| Crystal | Symmetry | Method | Volume [Å³/atom] | experimental value |
|---|---|---|---|---|
| 2H-tungsten disulfide | P6₃/mmc | r²SCAN+rVV10 | 18 | volume = 17.68 Å³/atom (diffraction) |
| monoclinic NbWGeSi₃ | Cm | DFT-HSE06 | 14 | - |
| monoclinic MoZrS₄ | Pm | HSE06+D3(BJ) | 18 | - |
| orthorhombic La₃AsS₂ | Immm | SevenNet-0 (machine-learned potential) | 27 | - |
| rhombohedral Cd₂Mg₂KAs₃ | R3̄m | mBEEF | 26 | - |
| Hf2NbC3 | P-3m1 | r²SCAN+SOC | 12 | - |
| LiInS2 | Pmn21 | DFT-r2SCAN | 23 | LiInS2 (Pna21): volume = 22.43 Å³/atom (diffraction) |
| tetragonal CsPbCl₃ (cesium lead chloride) | I4/mcm | DFT-PBEsol | 34 | CsPbCl3 (Pm-3m): volume = 35.22 Å³/atom (diffraction) |